[r²SCAN+D3(BJ)] ordered Ga0.75Al0.25N in R-3m, (0001)-plane biaxial strain: -0.75%: calculated band gap Eg = 1.71 eV; vs experiment: Ga0.75Al0.25N (alloy): optical gap = 4.2 eV (film, nanostructure, 10 K, approximate absorption edge, waveguide layer in GaN quantum dot heterostructure, photoluminescence excitation)
[DFT (PBE)] SrMgF4 in Cmc2_1, (001)-plane biaxial strain: -2%: longest Sr–X distance (X = first-shell neighbor) = 2.987 Å, strain along the (001) plane normal = 2.047 %
[WC] MgAgAs-type LuAuSn: density of electronic states g(E) within roughly 0.2 eV on either side of the Fermi level = 0.074 states/eV per atom
[DFT (PBE)] Ga in I-43d: average volume per atom = 18.8 Å3/atom; vs experiment: Ga (Cmcm): volume = 18.63 Å³/atom (220 K, diffraction)
[WC] GdPt4In in F-43m, +1.5% biaxial strain in the (001) plane: calculated band gap Eg = 0.00 eV
[SevenNet-0 (machine-learned potential)] WMnFe4 in P6_3mc: Voigt–Reuss–Hill shear modulus = 72.33 GPa, aggregate Young's modulus Y (VRH) = 192.7 GPa, elastic stiffness coefficient c11 = 305.0 GPa, elastic stiffness coefficient c12 = 140.5 GPa, elastic stiffness coefficient c13 = 130.5 GPa, elastic stiffness coefficient c33 = 304.1 GPa
[AM05] SnFCl in P4/nmm: average volume per atom = 19.5 Å3/atom; vs experiment: SnFCl (Pnma): volume = 22.59 Å³/atom (diffraction)
[MACE-MPA-0+D3(BJ) (machine-learned potential)] AgO4I in I-42m, +1% biaxial strain in the (001) plane, other dimensions held (remark: without LO-TO splitting): highest optical phonon frequency at Γ = 748 cm⁻¹
[DFT (PBE)] RuSi in P6_3/mmc: density of electronic states g(E) within roughly 0.2 eV on either side of the Fermi level = 0.312 states/eV per atom, average electron speed at the Fermi level = 4.441 10⁵ m/s, energy relative to the P213 phase = 598.6 meV/atom
[DFT (PBE)] NbVO5 in Cc, +4.5% [001] uniaxial strain, lateral dimensions fixed (remark: doubtful): effective mass of electrons = 1.62 m_0
[HSEsol] ordered Sn0.5Ge0.5TiO4 in P3, under 3 GPa pressure: calculated band gap Eg = 5.38 eV
[DFT (PBEsol)] Si2GeN4 in P21/m, +1% uniaxial strain along [010]: longest Ge–X distance (X = first-shell neighbor) = 1.853 Å, ⟨ε⊥⟩ = -0.198 %
[DFT (PBEsol)] ordered Hf0.5Zr0.5O2 in I4_1/a, (001)-plane biaxial strain: +1.5%: average volume per atom = 11.2 Å3/atom
[DFT (PBEsol)] ordered Hf0.75Zr0.25C in Cmmm: density of electronic states g(E) within roughly 0.2 eV on either side of the Fermi level = 0.144 states/eV per atom
[PBE0] SiO2 in P6222: calculated smallest valence-to-conduction band gap at the same k-point = 8.313 eV; vs experiment: SiO2 (P42/mnm): optical gap = 8.75 eV (single crystal, 290 K, optical absorption threshold)
[DFT (PBE)] Zn3Ga in Immm, +2% biaxial strain in the (001) plane: average volume per atom = 16.7 Å3/atom
[HSE06@PBE] ordered HfSn0.5Ge0.5O4 in Immm, -1.2% [100] uniaxial strain: calculated smallest valence-to-conduction band gap at the same k-point = 3.904 eV
[r2SCAN meta-GGA] AgGaO2 in P3m1 (remark: without LO-TO splitting): highest optical phonon frequency at Γ = 769 cm⁻¹; vs experiment: AgGaO2 (3-layer polytype, R-3m): highest zone-centre phonon = 674 cm⁻¹ (powder, Raman)
[RPBE] YRu3SnSi in P-6m2, +3.6% biaxial strain in the (0001) plane, other dimensions held: density of electronic states g(E) within roughly 0.2 eV on either side of the Fermi level = 1.001 states/eV per atom, near-EF spin polarization = -26.37 %, largest local magnetic moment (spin contribution) = 0.297 μB
[MEAM (force field)] MnFeNi6 in P4/mmm, (001) in-plane biaxial strain of +1.6%, no out-of-plane cell relaxation: ΔE vs. the undeformed cell = 6.735 meV/atom, average in-plane normal stress (+ tensile, − compressive) = 5.752 GPa
[DFT-LDA] Mn3Pt in P6_3/mmc, +4.5% [1-100] uniaxial strain: DOS at EF = 0.522 states/eV per atom, ΔE vs. the undeformed cell = 26.88 meV/atom, uniaxial tensile stress (negative in compression) = 16.33 GPa
[optB88-vdW] K2NiCl4 in P4/mmm (remark: doubtful: it includes the strain energy of another functional's geometry): ΔHf = -1.70 eV atom⁻¹
[RPBE] BaHfS3 in P4mm, at the lattice parameters of SrHfS3: calculated band gap Eg = 0.56 eV
[DFT (PBE)] CaCN2 in R-3m, +2.4% uniaxial strain along [11-20], other dimensions held: lowest q = 0 optical phonon frequency ν_opt (minus sign if imaginary) = 217.0 cm⁻¹, average high-frequency dielectric constant = 3.308, static refractive index n(0) averaged over directions = 1.819